Fe2Sr2NaN3 [C2/c]; PBEsol+DMFT; largest lasting moment of a d shell in the paramagnet: 2.495 μB; largest instantaneous moment of a d shell: 2.786 μB
VZr2Hf3N6 [P3m1], (0001) biaxial strain, ε = +1%; r²SCAN; strain normal to the (0001) plane: -0.480 %
BiTaLi2O6 [R3]; mTASK; calculated band gap: 2.47 eV
Sc6BC [P2/m], (001) biaxial strain, ε = +0.8%; PET-MAD-S 1.6 (machine-learned potential); energy relative to the unstrained cell: 1.229 meV/atom; mean in-plane stress, positive in tension: 1.184 GPa
PdPt [Pmmn]; RPA@r2SCAN (remark: doubtful: it includes the strain energy of another functional's geometry); formation energy: -0.03 eV/atom
CuPd2Ir3 [P-3m1], at 3 gigapascals; HSE; density of states within about 0.2 eV of the Fermi level: 0.891 states/eV per atom
PbMoF6 [R-3]; GGA-PBEsol; density of states within about 0.2 eV of the Fermi level: 0.955 states/eV per atom; spin polarisation near the Fermi level: 100 %; largest spin moment on one atom: 1.059 μB
SnH2F2 [C2/c]; evGW0@r2SCAN; calculated band gap: 8.56 eV
Fe2Pd9Bi [I4/mmm], I4/mmm order with 56% unlike pairs; r²SCAN; density of states within about 0.4 eV of the Fermi level: 0.658 states/eV per atom; spin polarisation near the Fermi level: -37.26 %; largest spin moment on one atom: 3.650 μB; energy relative to the P4/mmm order: 10.45 meV/atom
NpSi2 [C2/c]; r²SCAN; net magnetic moment: 0.00 μB/atom
NbSe2 [P42/mnm]; GGA-PBEsol; density of states within about 0.2 eV of the Fermi level: 0.579 states/eV per atom
Ca3YCr4O12 [Pm]; PBE+U; largest spin moment on one atom: 2.570 μB
MnP-type PdGe [Pnma], (001) biaxial strain, ε = -1.2%; r²SCAN; volume: 16.0 Å³/atom; vs experiment: unstrained PdGe (Pnma): volume = 15.75 Å³/atom (diffraction)
CaCe2O4 [Fd-3m]; sX-LDA; largest spin moment on one atom: 0.971 μB
Al2ScLaO6 [P4/mmm], at 3 gigapascals; HSE; calculated band gap: 3.47 eV
Sc4As3 [R-3m], at 4 GPa; r²SCAN; calculated band gap: 0.00 eV
rhombohedral FeLaO3, +2% uniaxial strain parallel to [11-20]; LDA (remark: doubtful: the cells may differ in a second way, such as a distortion that only some of them made, so their differences needn't come from the stated change); density of states within about 0.2 eV of the Fermi level: 0.474 states/eV per atom; spin polarisation near the Fermi level: -48.41 %
Co2RhSc3 [I4/mmm], I4/mmm-type order, 67% pairs of dissimilar atoms; r²SCAN (remark: doubtful: the cells may be in different spin or electronic states, so their differences needn't come from the stated change); density of states within about 0.4 eV of the Fermi level: 0.394 states/eV per atom
SnCuSi2O6 [R-3]; rev-vdW-DF2; volume: 10.7 Å³/atom
Ga2CoIr2FeHf2 [P-4m2]; LDA; net magnetic moment: 0.08 μB/atom
ordered MoS0.5Se1.5 [P-1]; HSE; calculated band gap: 0.00 eV
Al2CuInO5 [P3m1]; r2SCAN+rVV10; volume: 10.5 Å³/atom
BAl3N2As2 [Cmm2]; GGA-PBEsol; density of states within about 0.2 eV of the Fermi level: 0.236 states/eV per atom
TiO [P-62m]; HSE (remark: doubtful: it includes the strain energy of another functional's geometry); formation energy: -2.71 eV/atom; vs experiment: TiO (phase not stated): formation enthalpy = -2.812 eV/atom (298.15 K)
Cu [I4/mmm]; CHGNet 0.3.0 (machine-learned potential); volume: 11.9 Å³/atom; vs experiment: Cu (Fm-3m): volume = 11.81 Å³/atom (diffraction)
C12H16NiO2Te8 [P-1]; rVV10; volume: 14.6 Å³/atom
Al2CuO4 spinel, +1% uniaxial strain parallel to [111]; GGA-PBEsol; net magnetic moment: 0.14 μB/atom
orthorhombic MnCoSi [Pnma], +2% uniaxial strain along [010]; r²SCAN; net magnetic moment: 1.33 μB/atom
InRh2Mn [P4/mmm], (001) biaxial strain, ε = +2%; GGA-PBEsol; lowest optical phonon at the zone centre (negative if imaginary): 127.0 cm⁻¹
GeFBr [P21/m], lattice fixed to that of SnFBr; HSE; calculated smallest direct gap: 4.058 eV; hole mass (harmonic mean over directions): 0.794 m_e
Zn4Cd2Mg6Te3Se9 [Pm]; LDA (remark: doubtful: it includes the strain energy of another functional's geometry); formation energy: -0.77 eV/atom
Sr2ScBiSn2O9 [Cmmm]; r²SCAN; formation energy: -2.42 eV/atom